GW (G₀W₀@PBEsol) gives ordered Sc0.75Ga0.25N (Cmmm) a calculated minimum direct band gap of 1.422 eV.

HSE06@PBE gives SiO2 (I41/amd) a calculated minimum direct band gap of 8.560 eV. In the lab, SiO2 (P42/mnm) shows an optical gap of 8.75 eV (single crystal, 290 K, optical absorption threshold).

r2SCAN0 gives C54 RuAl2 (under uniaxial strain of +1% in the [100] direction) a calculated minimum direct band gap of 2.530 eV.

HSE06+D3(BJ) predicts that MgCuF3 (P2/m) has a calculated minimum direct band gap of 4.350 eV.

GGA-PBE predicts that BaAuTeF (P4/nmm) has a calculated minimum direct band gap of 0.783 eV.

r²SCAN gives YInAlN3 (Imm2) a calculated minimum direct band gap of 1.852 eV.

GGA-PBEsol gives ordered Si0.5Ge0.5O2 (Cmmm) a calculated minimum direct band gap of 2.889 eV.

PBE0@PBE predicts that wurtzite MgS (P63mc) has a calculated minimum direct band gap of 5.194 eV.

LDA predicts that ordered AlP0.6As0.4 (R3m) (in the Ga5P3As2 lattice) has a calculated minimum direct band gap of 2.214 eV.

TASK predicts that ScGe2SbTe5 (P3m1) has a calculated minimum direct band gap of 0.335 eV.

HSE06@PBE predicts that SnBr2 (Pnma) (-1.2% biaxial strain in the (001) plane) has a calculated minimum direct band gap of 3.057 eV. Experiment gives unstrained SnBr2 (Pnma) a band gap of 3.5 eV (single crystal, 300 K, optical absorption).

HSE predicts that SrLaInO4 (I4mm) has a calculated minimum direct band gap of 5.209 eV.

HSE gives CdTe (under uniaxial strain of -2.4% in the [111] direction) a calculated minimum direct band gap of 1.221 eV. As measured, unstrained CdTe (zincblende, F-43m) has a band gap of 1.43 eV (298 K).

HSE06@PBE gives a 2D sheet of ordered SnSe0.5Te0.5 (remark: doubtful: the k-points may have missed a band edge, or a crossing of bands) a calculated minimum direct band gap of 1.158 eV.

HSE gives ordered Al0.75Ga0.25As (P-43m) a calculated minimum direct band gap of 1.980 eV. When Al0.75Ga0.25As (alloy, F-43m) is measured, the smallest direct gap is 2.42 eV (300 K, Schottky barrier photoresponse).

GW (G₀W₀@LDA) gives ScCuS2 (P3m1) a calculated minimum direct band gap of 2.553 eV. In experiments on it, the smallest direct gap is 2.3 eV (optical absorption).

HSE06@PBE predicts that SnC (P63mc) (at 12 GPa) has a calculated minimum direct band gap of 2.198 eV.

GGA-PBEsol gives Ga2InP3 (P3m1) (-1.5% (0001) biaxial strain) a calculated minimum direct band gap of 0.980 eV.

HSE predicts that NaBSe2 (P3m1) has a calculated minimum direct band gap of 0.277 eV.

LDA gives Hf2Si3C5 (P3m1) a calculated minimum direct band gap of 1.382 eV.

HSE predicts that CaH2O2 (P-3m1) (+4.5% biaxial strain in the (0001) plane, other dimensions held) has a calculated minimum direct band gap of 5.504 eV.

r²SCAN gives ordered RuGe0.75Si0.25 (R3) (-1.5% (0001) biaxial strain) a calculated minimum direct band gap of 0.301 eV.

GGA-PBE gives ordered Ge0.125Si0.875C (P3m1) (under uniaxial strain of -1% in the [0001] direction) a calculated minimum direct band gap of 3.391 eV.

HSE06@PBE predicts that La2O2Se (P-3m1) (+1% biaxial strain in the (10-10) plane, other dimensions held) has a calculated minimum direct band gap of 3.875 eV.

GW (G₀W₀@PBE) gives BaTiO2S (P4/mmm) (at 7.5 GPa) a calculated minimum direct band gap of 1.663 eV.

LDA gives PbMgS2 (P3m1) a calculated minimum direct band gap of 1.435 eV.

HSE06@PBE gives CsAlO2 (Fd-3m) (+2% biaxial strain in the (001) plane) a calculated minimum direct band gap of 6.034 eV.

B3LYP gives ordered Mg0.4Zn0.6S0.6Se0.4 (R3m) a calculated minimum direct band gap of 3.385 eV.

GGA-PBEsol predicts that Zn2SSe (P-4m2) (-1.5% biaxial strain in the (100) plane) has a calculated minimum direct band gap of 1.538 eV.

HSE06@PBE predicts that InGa2Al3N6 (P3m1) has a calculated minimum direct band gap of 2.154 eV.

optB88-vdW predicts that AgAl5S8 (F-43m) has a calculated minimum direct band gap of 1.360 eV.

GW (G₀W₀@PBE) gives 4H-ZnS a calculated minimum direct band gap of 3.379 eV. In experiments on it, the band gap is 3.85 eV (4H).